Ni4Ir2GaSi (space group P-4m2) by r2SCAN => average volume per atom 12.0 A^3/atom
marcasite-type FeP2 (space group Pnnm) by r2SCAN => average volume per atom 12.6 A^3/atom
C7H10F6O3 (space group P21) by r²SCAN+rVV10 => average volume per atom 9.0 A^3/atom
CsCoRhS3 (space group P21/m) by r2SCAN => average volume per atom 22.8 A^3/atom
KCrF3 (space group P4/mmm) by r²SCAN+U => average volume per atom 14.5 A^3/atom [expt.: KCrF3 (I4/mcm): volume = 14.69 Å³/atom (diffraction)]
V3Ru2Rh (space group P4/mmm) by r2SCAN => average volume per atom 13.6 A^3/atom
Ca3Pt7Cu2 (space group R-3m) by r2SCAN => average volume per atom 17.8 A^3/atom
NbFe (space group R-3m) by r2SCAN => average volume per atom 14.8 A^3/atom
BaPtAl2 (space group R-3m) by r2SCAN => average volume per atom 25.0 A^3/atom
C12H15NO (space group P21) by r²SCAN+rVV10 => average volume per atom 8.4 A^3/atom
GaV2O4 (space group I41/amd) by r²SCAN+U => average volume per atom 10.5 A^3/atom
Gd7Rh3 (space group P63mc) by r2SCAN => average volume per atom 26.4 A^3/atom
Na4CeY3S8 (space group R-3m) by r2SCAN => average volume per atom 23.2 A^3/atom
C18H14O4 (space group P-1) by r²SCAN+rVV10 => average volume per atom 9.0 A^3/atom
C16H10N4O5 (space group C2/c) by r²SCAN+rVV10 => average volume per atom 9.1 A^3/atom
CoNiZnGe (space group F-43m) by r2SCAN => average volume per atom 11.8 A^3/atom